Simulation summary

Zr₃GeO₈ (Fmm2, no. 42), bromine dopant on an oxygen site (4-fold site), 1 out of 16; HSE06; calculated widest DOS gap near the Fermi level E_F 3.278 eV; calculated electronic gap between occupied and empty levels 1.469 eV; net magnetic moment of the simulation cell (spin only) 1 Bohr magnetons; maximum site-projected spin moment 0.318 Bohr magnetons
monoclinic wolframite scandium niobate, indium dopant on a niobium site, 1 out of 4; evGW0@r2SCAN; calculated widest DOS gap near the Fermi level E_F 3.510 eV; calculated electronic gap between occupied and empty levels 1.183 eV; vs experimental value: ScNbO4 (P2/c): optical gap = 4.8 eV (from a fit with excitons, not a Tauc plot, at room temperature, by diffuse reflectance, on a powder)
InGaS₃ (P6₁, no. 169), selenium dopant on a sulfur site (site 2 of 3), 1 out of 18; LDA; calculated widest DOS gap near the Fermi level E_F 1.945 eV; calculated electronic gap between occupied and empty levels 1.945 eV; vs experimental value: undoped InGaS3 (P61): band gap = 2.73 eV (imaging spectroscopic ellipsometry)
Pb₃SSeTe (P2₁/m, no. 11), arsenic dopant on a selenium site, 1 out of 4; r2SCAN; calculated widest DOS gap near the Fermi level E_F 0.931 eV; calculated electronic gap between occupied and empty levels 0.000 eV
InGaZnO4 (R3m), Na substituting for Ga, 1 in 4; HSE06; calculated widest DOS gap near the Fermi level E_F 2.235 eV; calculated electronic gap between occupied and empty levels 0.000 eV; net magnetic moment of the simulation cell (spin only) 2 Bohr magnetons; maximum site-projected spin moment 0.279 Bohr magnetons; vs experimental value: undoped InGaZnO4 (R-3m): band gap = 3.5 eV (single crystal)
ZrGeO4 (I41/a), Si substituting for Ge, 25% Si; r2SCANh; calculated widest DOS gap near the Fermi level E_F 5.507 eV; calculated electronic gap between occupied and empty levels 5.507 eV
magnesium cyanamide (R-3m, no. 166), calcium dopant on a magnesium site, 1 out of 16; r2SCAN; calculated widest DOS gap near the Fermi level E_F 4.263 eV; calculated electronic gap between occupied and empty levels 4.263 eV
ScCuZrSe₄ (Imma, no. 74), neutral selenium-site vacancy (next to 1 Cu, 1 Sc and 2 Zr), 28-atom host supercell; HSE06; calculated widest DOS gap near the Fermi level E_F 0.669 eV; calculated electronic gap between occupied and empty levels 0.000 eV
InMoO₄F (C2/m, no. 12), vanadium dopant on a molybdenum site, 1 out of 4; PBEsol; calculated widest DOS gap near the Fermi level E_F 3.454 eV; calculated electronic gap between occupied and empty levels 0.000 eV
MgZn3S4 (P3m1), Bi substituting for S (site 8 of 8), 4.17% Bi; r2SCANh (remark: doubtful: a hybrid seldom loses a moment, so this one has probably kept a false state from its start); calculated widest DOS gap near the Fermi level E_F 1.770 eV; calculated electronic gap between occupied and empty levels 0.000 eV; net magnetic moment of the simulation cell (spin only) 0.000 Bohr magnetons; maximum site-projected spin moment 0.000 Bohr magnetons; vs experimental value: Zn0.75Mg0.25S (alloy, P63mc): band gap = 3.95 eV (film, 300 K, optical transmission)
Mg₂CdZnTe₄ (Amm2, no. 38), neutral antisite cadmium on the zinc sublattice, 48-atom host supercell; PBEsol; calculated widest DOS gap near the Fermi level E_F 1.405 eV; calculated electronic gap between occupied and empty levels 1.405 eV
Rb4K2Fe2O5 (Cm); HSE06; calculated widest DOS gap near the Fermi level E_F 2.640 eV; calculated electronic gap between occupied and empty levels 2.640 eV; maximum site-projected spin moment 3.383 Bohr magnetons
SiC2N4 (Pn-3m); GW (G0W0@r2SCAN) (remark: doubtful: the step to a band edge, which was taken from another method's bands, may not hold here); calculated widest DOS gap near the Fermi level E_F 6.152 eV; calculated electronic gap between occupied and empty levels 6.152 eV
β-K2SO4-type barium orthosilicate; LDA; calculated widest DOS gap near the Fermi level E_F 4.697 eV; calculated electronic gap between occupied and empty levels 4.697 eV
LiCa₂TcH₆ (Fm-3m, no. 225), neutral oxygen interstitial, 40-atom host supercell; DD-RSH-CAM; calculated widest DOS gap near the Fermi level E_F 3.896 eV; calculated electronic gap between occupied and empty levels 3.896 eV
Ge2HfTiO6 (R3m), neutral O vacancy (site 1 of 2), 40-atom cell; HSE06; calculated widest DOS gap near the Fermi level E_F 1.954 eV; calculated electronic gap between occupied and empty levels 1.954 eV
tetradymite (Bi2Te2S) (R-3m); HSE06+D3(BJ); calculated widest DOS gap near the Fermi level E_F 0.584 eV; calculated electronic gap between occupied and empty levels 0.584 eV; vs experimental value: band gap = 0.22 eV (polycrystal, from the Seebeck coefficient against temperature)
Cd5ZnS5Te (P3m1), neutral Cd vacancy (site 5 of 5), 36-atom cell; HSE06 (remark: doubtful); calculated widest DOS gap near the Fermi level E_F 0.595 eV; net magnetic moment of the simulation cell (spin only) 0.500 Bohr magnetons; maximum site-projected spin moment 0.109 Bohr magnetons
silver thiophosphate (Pmn2₁, no. 31); r2SCAN+SOC; calculated widest DOS gap near the Fermi level E_F 1.499 eV; calculated electronic gap between occupied and empty levels 1.499 eV; vs experimental value: band gap = 2.43 eV (powder, diffuse reflectance)
ordered In₀.₈₇₅Al₀.₁₂₅Sb (P1, no. 1), magnesium dopant on an indium site (site 7 of 7), 1 out of 14; HSE06; calculated widest DOS gap near the Fermi level E_F 0.564 eV; calculated electronic gap between occupied and empty levels 0.000 eV
ordered In₀.₇₅Al₀.₂₅Sb (Amm2, no. 38); r2SCAN+D3(BJ)-ATM; calculated widest DOS gap near the Fermi level E_F 0.525 eV; calculated electronic gap between occupied and empty levels 0.525 eV
Sr₅Sn₃ (Fmmm, no. 69), neutral strontium-site vacancy (5-fold site), 32-atom host supercell; r2SCANh (remark: doubtful); calculated widest DOS gap near the Fermi level E_F 0.277 eV; calculated electronic gap between occupied and empty levels 0.277 eV; net magnetic moment of the simulation cell (spin only) 2 Bohr magnetons
RbKNaSb (P-3m1, no. 164), bismuth dopant on an antimony site, 1 out of 8; HSE06; calculated widest DOS gap near the Fermi level E_F 0.794 eV; calculated electronic gap between occupied and empty levels 0.794 eV
chalcopyrite zinc tin phosphide (I-42d, no. 122); HSE06; calculated widest DOS gap near the Fermi level E_F 1.682 eV; calculated electronic gap between occupied and empty levels 1.682 eV; vs experimental value: band gap = 1.66 eV (298 K, direct)
Na₃InP₂O₈ (C2/m, no. 12), selenium dopant on an oxygen site (site 3 of 3), 1 out of 24; GW (G0W0@r2SCAN); calculated widest DOS gap near the Fermi level E_F 5.804 eV; calculated electronic gap between occupied and empty levels 5.804 eV
In5Ga3Se5S3 (P3m1), P substituting for S (site 1 of 3), 1 in 9; HSE06+D3(BJ); calculated widest DOS gap near the Fermi level E_F 0.751 eV; calculated electronic gap between occupied and empty levels 0.166 eV; maximum site-projected spin moment 0.302 Bohr magnetons
cinnabar-type mercuric oxide, tellurium dopant on an oxygen site, 1 out of 12; DD-RSH-CAM; calculated widest DOS gap near the Fermi level E_F 2.390 eV; calculated electronic gap between occupied and empty levels 2.390 eV; vs experimental value: undoped HgO (Pnma): band gap = 2.19 eV (powder, photoconductivity)
Mg3Zn5S5Se3 (Pm), P substituting for Se (site 3 of 3), 1 in 6; LDA (remark: doubtful: the moment doesn't fit the electron count, so bands are partly filled on this k-mesh); calculated widest DOS gap near the Fermi level E_F 1.271 eV; calculated electronic gap between occupied and empty levels 0.000 eV
SnGeTe2 (C2); HSE06; calculated widest DOS gap near the Fermi level E_F 0.426 eV; calculated electronic gap between occupied and empty levels 0.426 eV
ilmenite-type zinc metasilicate (R-3, no. 148), cobalt dopant on a silicon site, 1 out of 14; HSEsol (remark: doubtful: the result may owe much to the strain of another method's geometry); calculated widest DOS gap near the Fermi level E_F 2.649 eV; calculated electronic gap between occupied and empty levels 2.649 eV; net magnetic moment of the simulation cell (spin only) 1 Bohr magnetons; maximum site-projected spin moment 1.219 Bohr magnetons
BeHg₆Te₇ (R3, no. 146), neutral native tellurium interstitial, 28-atom host supercell; HSE06; calculated widest DOS gap near the Fermi level E_F 0.883 eV; calculated electronic gap between occupied and empty levels 0.883 eV
InGa2P3 (P-4m2), Ge substituting for Ga (site 2 of 2), 1 in 16; MS0; calculated widest DOS gap near the Fermi level E_F 1.178 eV; calculated electronic gap between occupied and empty levels 0.000 eV